DFT results

crystal; symmetry; expt.; method; volume [Å³/atom]
Ta₇Nb₅; Cmmm, #65; -; r²SCAN; 18
Ca₂Pt₂In₃Sn; Cm, #8; -; r²SCAN; 23
C7H8BrCuNO; P-1; volume 10.66 Å³/atom (150 K, diffraction); r²SCAN+rVV10; 10
CsSrPSe₄; P2₁/m, #11; -; r²SCAN+rVV10; 32
Pd₃Bi; P6₃/mmc, #194; -; r²SCAN; 17
AuSbBr₄; C2/c, #15; -; r²SCAN+rVV10; 36
Ni₆Ga₂H; Fm3̄m, #225; -; r²SCAN; 10
ZnGeO₃; C2/c, #15; -; r²SCAN; 11
TiIrTe4; P2/m; -; r²SCAN+rVV10; 27
Mg₃CuGa₃Ge₂; P6̄2m, #189; -; r²SCAN; 17
LaHTe; P-6m2; -; r²SCAN; 23
TlBaUSe₄; I4mm, #107; -; r²SCAN+rVV10; 34
Zr₆IrZn₅; Cmmm, #65; -; r²SCAN; 18
Zr6RuGa2; P-62m; -; r²SCAN; 20
Sc4CoCu2Zn; R-3m; -; r²SCAN; 17
Mg₂NbRh₃; P3̄m1, #164; -; r²SCAN; 15